Computed values

Al₂Ga₂N₃As (P3m1), ε_[0001] = -3.6%, uniaxial
functional: DFT-PBEsol
mean density of states in a window of roughly ±0.2 eV centred on EF: 0.102 states/eV per atom
strain energy: 11.63 meV/atom
σ_uniaxial (tensile > 0): -7.345 GPa

In2TiBr2I4 (C2/m)
functional: hybrid DFT (HSE06)
electron effective mass m*: 1.37 m_e

ScNb2Al4 (I4/mmm)
functional: optB88-vdW
V/N: 17.9 A^3/atom

ZrNH (P42/mmc)
functional: hybrid DFT (HSE06)
mean density of states in a window of roughly ±0.4 eV centred on EF: 0.087 states/eV per atom

Ag₅CoAl₄ (P4/mmm)
functional: DFT (r2SCAN)
magnetization M: 0.17 μB per atom

CsH₃Cu₂S₂O₁₀ (C2/m)
functional: B3PW91
remark: doubtful: the k-points may have missed a band edge, or a crossing of bands
computed energy gap: 0.94 eV

In₃Ga₅N₇Sb (Pm)
functional: DFT-PBEsol
V/N: 15.5 A^3/atom

BaIn₂SnO₆ (R3̄), in the SrIn₂SnO₆ lattice
functional: SevenNet-0 (machine-learned potential)
Hill shear modulus: 41.49 GPa
Hill-averaged Young's modulus: 111.6 GPa
elastic modulus C11: 221.2 GPa
elastic modulus C12: 108.9 GPa
elastic modulus C13: 78.98 GPa
elastic modulus C33: 143.1 GPa

EuCuTeF (P4/nmm)
functional: B3PW91
computed energy gap: 2.34 eV

NiAgPd₂Au₂ (P3m1)
functional: PBEsol+SOC
mean density of states in a window of roughly ±0.2 eV centred on EF: 1.008 states/eV per atom
largest on-site spin moment: 0.330 μ_B
maximum absolute local orbital moment: 0.052 μ_B

ordered Hg₀.₂₅Zn₀.₇₅S₀.₈₇₅Se₀.₁₂₅ (P3m1)
functional: MACE-MPA-0 (machine-learned potential)
Hill shear modulus: 24.28 GPa
Hill-averaged Young's modulus: 64.25 GPa
elastic modulus C11: 92.16 GPa
elastic modulus C12: 46.18 GPa
elastic modulus C13: 37.42 GPa
elastic modulus C33: 120.5 GPa

Ga₅AlN₃As₃ (Cm)
functional: DFT (r2SCAN)
computed energy gap: 0.00 eV

YRu₃Si₂ (P6/mmm), (101̄0) biaxial strain, ε = +2%
functional: DFT (r2SCAN)
mean density of states in a window of roughly ±0.2 eV centred on EF: 0.903 states/eV per atom
average in-plane stress (tensile positive): 6.203 GPa

KYbS₂ (P6₃/mmc)
functional: hybrid DFT (HSE06)
V/N: 24.9 A^3/atom
measured: KYbS2 (R-3m): volume = 24.70 Å³/atom (301 K, diffraction)

ordered KInAs₀.₇₅P₀.₂₅ (P1)
functional: r²SCAN+SOC
remark: doubtful: it includes the strain energy of another functional's geometry
heat of formation: -0.57 eV atom⁻¹

C₂₀H₁₄N₄ (P1̄), external pressure of 3 GPa
functional: rVV10
V/N: 8.4 A^3/atom